Calculated properties

| compound | space group | system | lab value | method | result |
|---|---|---|---|---|---|
| MgAu2Ga | P63/mmc | - | - | optB88-vdW | density of states within about 0.4 eV of the Fermi level 0.227 states/eV per atom |
| Mo2CoCu | Pmm2 | - | - | r2SCAN meta-GGA | density of states within about 0.4 eV of the Fermi level 0.740 states/eV per atom |
| MnRu2Sb | P4/mmm | - | MnRu2Sb (Fm-3m): ordered moment = 4.4 μB (for Mn, neutron diffraction) | r2SCAN meta-GGA | density of states within about 0.4 eV of the Fermi level 0.504 states/eV per atom; spin polarisation near the Fermi level 75.83 %; largest spin moment on one atom 3.725 μB |
| FeNiCo6Al4 | Pmmm | 2/2 SL | - | DFT (PBEsol) | density of states within about 0.4 eV of the Fermi level 0.696 states/eV per atom; spin polarisation near the Fermi level -30.01 %; largest spin moment on one atom 2.717 μB |
| Rh2AlGa | Fm-3m | 1/1 SL | - | r2SCAN meta-GGA | density of states within about 0.4 eV of the Fermi level 0.369 states/eV per atom |
| CoCu3 | I4/mmm | - | - | HISS | density of states within about 0.4 eV of the Fermi level 0.222 states/eV per atom; spin polarisation near the Fermi level -6.09 %; largest spin moment on one atom 1.960 μB |
| Li4CaPbP2H2 | Amm2 | 1/1 SL | - | DFT (PBEsol) | density of states within about 0.4 eV of the Fermi level 0.104 states/eV per atom |
| Mg4RhAu2Ag | R-3m | - | - | r2SCAN meta-GGA | density of states within about 0.4 eV of the Fermi level 0.322 states/eV per atom |